Computed values

SnCSi6 in #160, point defect Sb_C, 1 in every 4 substituted by LAK (remark: doubtful: it includes the strain energy of another functional's geometry) → substitution energy -1.4 eV
fcc palladium by rSCAN (remark: doubtful) → density of states N(E) averaged over approximately EF ± 0.4 eV 1.603 states/eV per atom
Au (gold) in #225, (001) surface plane, film thickness 8.3 Å by PBE (remark: doubtful: it includes the strain energy of another functional's geometry) → surface energy σ 0.9 J m-2; vs experimental value: Au (Fm-3m): mean surface energy = 1.41 J/m² (at melting point, in vacuum, zero creep)
AlN in Fm-3m, (001) surface, 18.2 Å film by LDA (remark: doubtful: it includes the strain energy of another functional's geometry) → surface energy σ 1.7 J m-2
WMoS3Te in #6 by LDA (remark: doubtful) → electron band mass 0.66 m_e
BP (boron phosphide) in #44, point defect V_B^{×}, biaxially strained by -1.2% in the (110) plane, supercell of 32 atoms, phosphorus-rich by PBEsol → formation energy 3.0 eV
KFeCl4 (potassium tetrachloroferrate(III)) in #14 by PBEsol → highest spin magnetic moment among all atomic sites 3.725 Bohr magnetons
Mg2SnS3(010) in #71, film thickness 8.2 Å by PBEsol → VBM depth below vacuum 4.4 eV
InAg in P4/mmm by PBE → density of states N(E) averaged over approximately EF ± 0.4 eV 0.346 states/eV per atom, enthalpy of mixing ΔH_mix with respect to pure I4/mmm indium and I4/mmm silver 18.44 meV atom⁻¹
HfWS2Se2 in #156, point defect V_Se^{×} (next to 3 Hf), cell size N_atoms = 24 by rVV10 → density of states N(E) averaged over approximately EF ± 0.4 eV 0.237 states/eV per atom
K2SbNbO6 in #225 by HSE06@PBE → calculated energy gap 3.9 eV
θ-aluminium oxide(100), film thickness 17.4 Å by TPSS → VBM depth below vacuum 6.9 eV
ZrN (zirconium mononitride) in #194, point defect B_N, biaxial ε∥ = +0.8% on (0001), doping level 1/18 by optB88-vdW → density of states N(E) averaged over approximately EF ± 0.4 eV 0.285 states/eV per atom
zinc blende indium(III) phosphide(110), film thickness 12.6 Å by HSE06@PBE → calculated energy gap 1.6 eV; vs experimental value: bulk InP (sphalerite, F-43m): band gap = 1.35 eV (at Γ)
Zr5CN4 in #166, point defect V_Zr^{×} (site 3 of 3), relative to the pure elements, supercell of 30 atoms by PBEsol → formation energy 5.9 eV
WMoSi4 in C2/m by PBE (remark: without LO-TO splitting) → highest Γ-point phonon frequency 426 cm-1
Al2PSb(11-20) in #160, film thickness 8.2 Å by HSE06 → VBM depth below vacuum 5.5 eV
rock salt magnesia(110), film thickness 6.0 Å by PBE → surface energy σ 2.1 J m-2; vs experimental value: MgO (Fm-3m): mean surface energy = 1 J/m² (298 K, in vacuum)
K2PdBr4 in P4/mmm by r2SCAN → formation energy per atom -1.5 eV per atom; vs experimental value: formation enthalpy = -938.1 kJ/mol (298.15 K, National Bureau of Standards selected thermochemical value)
6R-lead diiodide by PBE+D3(BJ) → length of lattice vector a 4.550 Å, cell length c 21.16 Å, density ρ 6.054 g/cc, avg. NN distance rNN 3.238 Å, mean interlayer distance 7.053 Å; vs experimental value: a = 4.557, c = 20.937 Å (diffraction); PbI2 (hexagonal, layered, P-3m1): density = 6.2 g/cm³
t-hafnium dioxide, point defect N_O, biaxial ε∥ = +1% on (001), 25% N by HSE06@PBE → calculated widest DOS gap near the Fermi level EF 1.659 eV, calculated HOMO-LUMO gap 1.551 eV, total spin moment ms of the cell 1 Bohr magnetons, highest spin magnetic moment among all atomic sites 0.265 Bohr magnetons; vs experimental value: undoped HfO2 (phase not stated): band gap = 5.5 eV
WMoSe4 in Pmma, I substituting for Se (next to 2 Mo and 1 W), 1 in 16 by PBE+D3(BJ) → length of lattice vector a 12.88 Å, lattice parameter b 3.288 Å, cell length c 5.695 Å, doped-site bond distance d_avg, averaged over the 3 nearest neighbours 2.762 Å, change in cell volume per atom 1.424 %
Pt3S2Se4 in P-3m1 by PBE+D3(BJ) → density of states N(E) averaged over approximately EF ± 0.4 eV 0.223 states/eV per atom
CdTiCl6 in #5 by LDA (remark: without LO-TO splitting) → highest Γ-point phonon frequency 334 cm-1
TiSSe in P3m1, Te substituting for Se, 1 in 9 by LDA → density of states N(E) averaged over approximately EF ± 0.4 eV 0.311 states/eV per atom
Pb2SSe(110) in #123, film thickness 12.0 Å by PBEsol → calculated energy gap 0.9 eV; vs experimental value: bulk PbS0.5Se0.5 (alloy, Fm-3m): band gap = 0.33 eV (300 K)
Au5CuSn6 in #164 by r2SCAN (remark: doubtful: it includes the strain energy of another functional's geometry) → formation energy per atom -0.1 eV per atom
GaAlSb2(11-20) in #156, film thickness 6.5 Å by PBEsol → avg. NN distance rNN 2.642 Å, z_max − z_min of the slab's atomic positions 4.846 Å, shortest interatomic distance d_min 2.618 Å
MoSiC2 in #186, point defect Cu_i^{×}, cell size N_atoms = 32 by LDA → density of states N(E) averaged over approximately EF ± 0.4 eV 0.425 states/eV per atom
NaTaO3 (sodium tantalum oxide) in #63, (100) surface plane, film thickness 3.6 Å by MS2 → VBM depth below vacuum 6.6 eV
TaNbO5 in Pmc21, neutral O vacancy (next to 1 Nb and 1 Ta), 28-atom cell, from the pure elements by revPBE (remark: doubtful: it includes the strain energy of another functional's geometry) → formation energy 5.1 eV
Pb5S3Se2 in #71 by r2SCAN → atomic volume 28 A^3/atom